Simulation summary

- ZnHg₂S₃ (Cc): r2SCAN average volume per atom 24 Å³/atom
- MgPbSeTe (Pmm2): PET-MAD-S 1.6 (machine-learned potential) average volume per atom 31 Å³/atom
- RuNi₇Ge₄ (P3̄m1): HSE06 average volume per atom 12 Å³/atom
- fcc zirconium: r2SCAN average volume per atom 23 Å³/atom [expt.: Zr (Im-3m): volume 23.72 Å³/atom (diffraction)]
- BaPdAuGa (R3m): LDA average volume per atom 23 Å³/atom
- Nb₃CrAl₂C₂ (P3m1): MS0 average volume per atom 14 Å³/atom
- beta-beryllium oxide, -0.5% biaxial strain parallel to (001): Tersoff (force field) average volume per atom 8 Å³/atom [expt.: unstrained BeO (P42/mnm): volume 6.97 Å³/atom (diffraction)]
- manganese antimonide (Cmcm): SevenNet-l3i5 (machine-learned potential) average volume per atom 20 Å³/atom [expt.: MnSb (P63/mmc): volume 21.42 Å³/atom (diffraction)]
- Li₂GeSe₃ (Imm2): r2SCAN average volume per atom 24 Å³/atom
- USiS (P4/nmm), +2.4% biaxial strain in the (001) plane: r2SCAN (remark: doubtful) average volume per atom 21 Å³/atom [expt.: unstrained USiS (P4/nmm): volume 19.59 Å³/atom (diffraction)]
- TiSi₃O₈ (P2/m), +1.5% biaxial strain parallel to (001): SevenNet-0 (machine-learned potential) average volume per atom 9 Å³/atom
- Hf₃GaC (Cmcm): r2SCAN average volume per atom 17 Å³/atom
- NbW₇ (P4/mmm), at a pressure of 12 GPa: r²SCAN+SOC average volume per atom 16 Å³/atom
- LuMn4Cu3O12 (Im-3): SevenNet-0 (machine-learned potential) average volume per atom 10 Å³/atom
- Ge₂SnTe₄ (C2/m): GAM average volume per atom 35 Å³/atom
- Hf₂MnIn (P4/mmm): PBEsol average volume per atom 18 Å³/atom
- MoNi₉Bi₂ (P4/mmm): PBEsol average volume per atom 13 Å³/atom
- C2ZnN2Se2 (C2/m), at 0.5 GPa: rVV10 average volume per atom 19 Å³/atom
- Hf₂Zr₂O (P4/mmm): BEEF-vdW average volume per atom 19 Å³/atom
- CdAlSbS (R3m): r2SCAN average volume per atom 27 Å³/atom
- SbS₂ (C2/m), -3% biaxial strain parallel to (001): r²SCAN+D3(BJ) average volume per atom 23 Å³/atom
- SiCl₂F₃I (Cmce), at a pressure of 0.5 GPa: HSE06+D3(BJ) average volume per atom 22 Å³/atom
- LiLa₂AuO₂S₂ (P4̄m2): PBEsol+D3 average volume per atom 17 Å³/atom
- Cu₂ZnGeS₂Se₂ (Fmm2): PBEsol average volume per atom 20 Å³/atom
- tin diselenide (P2₁/c): r²SCAN+D3(BJ) average volume per atom 32 Å³/atom [expt.: SnSe2 (P-3m1): volume 25.73 Å³/atom (diffraction)]
- C₁₂H₁₂Br₂Cl₂AuN₂ (P1̄), +1.2% [100] uniaxial strain: r²SCAN+D3(BJ) average volume per atom 12 Å³/atom
- Pd₂Pb (P6₃/mmc), -2% biaxial strain parallel to (0001): EAM (force field) average volume per atom 19 Å³/atom
- Cr₃Au (Pm3̄n): AM05 average volume per atom 13 Å³/atom
- BaEr2NiO5 (Immm): PBEsol average volume per atom 13 Å³/atom [expt.: volume 13.44 Å³/atom (diffraction)]
- manganese hexafluorozirconate (R3̄): PBEsol+U (remark: doubtful: it relaxed to a cell whose proportions differ from the given one's by over 8%) average volume per atom 15 Å³/atom
- CuC2N3 (Pnma): PBEsol average volume per atom 14 Å³/atom
- CuSnBi (R3̄m): PBEsol average volume per atom 24 Å³/atom